Simulation summary

| formula | space group | case | theory | remark | result | experiment |
|---|---|---|---|---|---|---|
| orthorhombic germanium(II) sulfide | Cmcm, orthorhombic | - | rev-vdW-DF2 | - | mass per unit volume 4.310 g/cc; average nearest-neighbor distance ⟨dNN⟩ 2.387 Å; a-axis lattice constant 3.865 Å; cell length b 10.80 Å; cell length c 3.865 Å; avg. NN distance at the S site (5 neighbors) 2.666 Å | GeS (amorphous): density 3.31 g/cm³ (freshly precipitated powder) |
| vacancy-ordered double perovskite rubidium hexachlorotitanate(IV) | - | - | PBE | doubtful: it includes the strain energy of another functional's geometry | formation energy per atom -1.86 eV/atom | formation enthalpy -1767 kJ/mol |
| orthorhombic In₂Ca₃As₄ | Pnnm, orthorhombic | +1.5% biaxial strain in the (010) plane | MACE-MPA-0 (machine-learned potential) | - | energy relative to the unstrained structure 2.966 meV/atom; average in-plane stress (tensile positive) 1.148 GPa | - |
| rhombohedral lead(II) titanate | R3m, rhombohedral | - | MACE-MPA-0 (machine-learned potential) | doubtful: the cell is unstable against strain in DFT | second-order elastic constant C11 222.7 GPa; second-order elastic constant C12 81.05 GPa; second-order elastic constant C13 39.60 GPa; second-order elastic constant C33 172.9 GPa; second-order elastic constant C44 -19.06 GPa | - |
| rhombohedral AlYN₂ | R-3m, rhombohedral | - | TPSS | - | calculated band-gap energy 0.67 eV | - |
| tetragonal AlScLu₂O₆ | I4/m, tetragonal | - | mBJ | - | electron effective mass m* 0.98 m_0 | - |
| tetragonal Sn₄AuGd₂ | P-4m2, tetragonal | - | PBE | - | magnetic moment 2.00 Bohr magnetons per atom | - |
| trigonal ReTaS₂Te₂ | P3m1, trigonal | -1.5% biaxial strain in the (0001) plane | PBE+D3(BJ) | - | εzz (z normal to the (0001) plane) 0.774 % | - |
| GeSiC2 | P3m1 | - | optB86b-vdW | doubtful: it includes the strain energy of another functional's geometry | formation energy per atom 0.63 eV/atom | - |
| TaHfSe₂Te₂ | - | 2D sheet, +2% uniaxial strain along a shortest lattice vector | PBEsol | - | a-axis lattice constant 3.725 Å; cell length b 6.311 Å; average nearest-neighbor distance ⟨dNN⟩ 2.671 Å; vertical distance between the top and bottom atoms 3.419 Å; shortest Se–X distance (X in the first shell) 2.595 Å; longest center-to-vertex distance in the Se coordination polyhedron 2.634 Å | - |
| monoclinic Y₂SiGeO₇ | Cm, monoclinic | -2% uniaxial strain along [010] | HSEsol | - | calculated minimum direct band gap 6.183 eV | - |
| hexagonal ZrLu₂N₂S₂ | P-6m2, hexagonal | - | RPBE | doubtful: it includes the strain energy of another functional's geometry | formation energy per atom -1.37 eV/atom | - |
| rock-salt SiC | Fm-3m | - | PET-MAD-S 1.6 (machine-learned potential) | - | E − E(R3m) 795.5 meV/atom | - |
| trigonal LuYO₃ | P3m1, trigonal | - | PBE | - | formation energy per atom -3.55 eV/atom | - |
| fluorite cadmium difluoride | - | - | SevenNet-0 (machine-learned potential) | - | lowest zone-center optical phonon frequency (negative if imaginary) 184.9 1/cm | - |
| monoclinic TaW₇ | C2/m, monoclinic | - | PBE | - | mass per unit volume 18.65 g/cc; average nearest-neighbor distance ⟨dNN⟩ 2.758 Å; a-axis lattice constant 5.536 Å; cell length b 9.038 Å; cell length c 5.541 Å; interaxial angle β in the conventional cell 109.5 ° | - |
| GeBi2Sb2Te7 | P-3m1 | - | rev-vdW-DF2 | - | mh* (harmonic average over directions) 0.075 m_0 | - |
| monoclinic ordered W₀.₅Mo₀.₅SSe | Pm, monoclinic | - | MACE-MPA-0+D3(BJ) (machine-learned potential) | - | lowest zone-center optical phonon frequency (negative if imaginary) 24.15 1/cm | - |
| rhombohedral ScLiCs₂Cl₆ | R-3m, rhombohedral | - | PBE | - | cell volume per atom 29.2 Å^3/atom | volume 27.66 Å³/atom (diffraction) |
| MgCd2Zn3O6 | C222 | -0.5% biaxial strain in the (010) plane | PBE | - | a-axis lattice constant 4.776 Å; cell length b 14.45 Å; cell length c 4.771 Å; mass per unit volume 5.458 g/cc; average nearest-neighbor distance ⟨dNN⟩ 2.039 Å; shortest Zn–X distance (X in the first shell) 2.013 Å | - |
| thortveitite-type indium pyrosilicate | - | at 3 GPa | PBEsol | - | longest center-to-vertex distance in the Si coordination polyhedron 1.640 Å; volumetric change -1.806 % | - |
| tetragonal lithium tetrathiophosphate | I-42m, tetragonal | -1% uniaxial strain along [110] | RPBE+D3 | - | cell volume per atom 19.1 Å^3/atom | - |
| tetragonal ordered Mg₀.₅Zn₀.₅O | P-4m2, tetragonal | - | HSEsol | - | calculated band-gap energy 3.58 eV | Mg0.5Zn0.5O (alloy): band gap 4.5 eV (film) |
| orthorhombic AlIn₂N₃ | Cmc2₁, orthorhombic | -0.8% biaxial strain in the (100) plane | PW91 | - | electron effective mass m* 0.12 m_0 | - |
| rhombohedral Ti₃C₂ | R3m, rhombohedral | +2% biaxial strain in the (0001) plane | GFN1-xTB (tight binding) | - | cell volume per atom 11.9 Å^3/atom | - |
| rhombohedral MoTiLi₂O₆ | R3, rhombohedral | - | PBE | - | ε(0) 33.0 | - |
| tetragonal ZrHfSr₃O₇ | I4mm, tetragonal | - | SevenNet-l3i5 (machine-learned potential) | - | cell volume per atom 15.2 Å^3/atom | - |
| Al3GaO6 | R-3 | R-3 order with 50% unlike pairs | PET-MAD-S 1.6 (machine-learned potential) | - | ΔE relative to the R3 configuration 2.719 meV/atom | - |
| tetragonal Zr₂Ba₃Te₇ | I4/mmm, tetragonal | - | MACE-MPA-0 (machine-learned potential) | - | formation energy per atom -1.26 eV/atom | - |
| rhombohedral Sb | R-3m | +2.4% biaxial strain in the (0001) plane | PET-OMat-S (machine-learned potential) | - | cell volume per atom 32.6 Å^3/atom | unstrained Sb (R-3m): volume 30.20 Å³/atom (diffraction) |
| fcc metallic silver | - | at 2 GPa | TPSS | - | cell volume per atom 16.8 Å^3/atom | Ag (Fm-3m) at ambient pressure: volume 17.05 Å³/atom (293 K, diffraction) |
| orthorhombic SnMgO₂ | Imma, orthorhombic | -3.6% uniaxial strain along [010] | r2SCAN+D3(BJ) | doubtful | mh* (harmonic average over directions) 0.936 m_0 | - |